* CaSnZr2O6 (P4/mmm): HSE06@PBE computed direct band gap 4.046 eV
* InGaSe3, 2D sheet: HSE03 computed direct band gap 1.008 eV
* CaTiO3 (Pm-3m), on the lattice of SrTiO3: GW (G0W0@PBE) computed direct band gap 3.774 eV; vs lab value: unstrained CaTiO3 (orthorhombic perovskite, Pnma): smallest direct gap 3.5 eV (Gamma-Gamma, approximate)
* Y3Sc3InN7 (R3m), -0.75% isotropic strain within the (0001) plane: GGA-PBE computed direct band gap 0.836 eV
* ScGe2SbTe5 (P3m1), +0.8% strain applied along the [1-100] axis: DFT-LDA computed direct band gap 0.386 eV
* Li2RhInO4 (P-3m1): WC computed direct band gap 0.396 eV
* tetragonal BaO2, +1% isotropic strain within the (110) plane: HSE06@PBE computed direct band gap 3.982 eV
* GaSc3O6 (R3), -2% isotropic strain within the (0001) plane: r²SCAN computed direct band gap 5.063 eV
* r-BN: GW (G0W0@PBE) computed direct band gap 6.430 eV; vs lab value: BN (hexagonal layered, P63/mmc): smallest direct gap 6.36 eV (film, 300 K, photocurrent excitation spectroscopy)
* Al3As2Sb (P3m1), +1.5% strain applied along the [0001] axis: r2SCAN+D3(BJ) computed direct band gap 1.207 eV
* Y2InGaO6 (P-6m2), same cell size and shape as Bi2InGaO6: HSE06@PBE computed direct band gap 3.318 eV
* Ga2AlN3 (P3m1), P3m1 order with 33% unlike pairs: GW (G0W0@PBEsol) computed direct band gap 3.777 eV; vs lab value: Ga2AlN3 (alloy, P63mc): band gap 4.09 eV (film, photoluminescence peak)